Computed values

LaYTl2S4 (space group P2/m), +1.6% biaxial strain in the (001) plane
functional: HSE
calculated minimum direct band gap: 2.645 eV

OsKCsO4 (space group I-4, tetragonal)
functional: DD-RSH-CAM
calculated minimum direct band gap: 5.720 eV

TaLaSr2Se6 (space group R-3, rhombohedral), in the unit cell of Ba2LaTaSe6
functional: HSE
calculated minimum direct band gap: 1.422 eV

TiCsFrCl6 (space group F-43m, cubic)
functional: HSE
calculated minimum direct band gap: 3.716 eV

CdSiF6 (space group R-3, rhombohedral), in the unit cell of HgSiF6
functional: GGA-PBEsol
calculated minimum direct band gap: 5.188 eV

AlGaBeSe4 (space group I-4, tetragonal)
functional: HSE
calculated minimum direct band gap: 2.799 eV

GaAl2B2P5 (space group Cm, monoclinic), +4.5% [010] uniaxial strain, lateral dimensions fixed
functional: PBEsol+D3
calculated minimum direct band gap: 0.726 eV

ordered Sc0.5Al0.5N (space group Pmc21, orthorhombic), under uniaxial strain of -0.75% in the [010] direction
functional: GLLB-SC
calculated minimum direct band gap: 3.989 eV

Be2HgSSe2 (space group Cmc21)
functional: GW (G₀W₀@r2SCAN)
calculated minimum direct band gap: 3.167 eV

SrBi2O6 (space group P-31m)
functional: PBE0
calculated minimum direct band gap: 3.616 eV

ordered Sc0.5In0.5N (space group R3m, rhombohedral), +1.5% [0001] uniaxial strain, lateral dimensions fixed
functional: HSE
calculated minimum direct band gap: 2.214 eV

NaAg2AsSe4 (space group I-4, tetragonal), in the unit cell of Ag2CuAsSe4
functional: HSEsol
calculated minimum direct band gap: 1.357 eV

Al4HgSb4S (space group R3m, rhombohedral)
functional: HSE
calculated minimum direct band gap: 1.016 eV

ordered Mg0.5Zn0.5PbSe2 (space group P-42m, tetragonal)
functional: HSE
calculated minimum direct band gap: 1.767 eV
harmonic average of the effective mass of holes over crystal directions: 0.469 m_0

tetradymite-type Bi2Te2Se (space group R-3m), +5.4% shear strain between [11-20] and [1-100]
functional: DD-r2SCANH
calculated minimum direct band gap: 0.572 eV
experiment: unstrained Bi2Te2Se (kawazulite, rhombohedral tetradymite-type, R-3m): band gap 0.3 eV (single crystal, 295 K, infrared reflectance with Kramers-Kronig analysis)

BaNaSeF (space group P4/nmm, tetragonal)
functional: DD-PBE0
calculated minimum direct band gap: 4.574 eV